crystal & space group & case & experiment & functional & result \\
\hline
LaV$_{2}$B$_{6}$ & Immm, orthorhombic & - & - & r²SCAN & E$_{form}$ -0.7 eV per atom \\
Pt3CuB & P-62m & - & - & r²SCAN & net magnetic moment μ 0.0 μB/atom \\
KTlTi$_{2}$S$_{4}$ & R$\bar{3}$m, rhombohedral & - & - & r²SCAN & atomic volume 21 Å3/atom \\
stannite-type Cu₂CoSiS₄ & - & - & volume 17.87 Å³/atom (diffraction) & r²SCAN & atomic volume 18 Å3/atom \\
Ba$_{4}$MnO$_{5}$ & Cmcm, orthorhombic & - & - & r2SCAN+U & maximum local magnetic moment 3.65 μ_B; spontaneous magnetization 0.00 T; energy gain of the FM state over the most stable alternative spin configuration -186 meV per magnetic atom \\
TlCl & P4/nmm, tetragonal & - & TlCl (Pm-3m): formation enthalpy -204.1 kJ/mol (298 K) & r2SCAN+rVV10 & E$_{form}$ -1.2 eV per atom \\
Cs2CuSb & Cmcm & (100) surface & - & band alignment in G0W0 (on r2SCAN's bands) & quasiparticle ionisation energy (IE) from G_0W_0 2.07 eV; electron affinity χ at the G_0W_0 level 0.09 eV \\
ScCu4Al & F-43m & - & - & r²SCAN & bulk modulus B$_{0}$ 135 GPa \\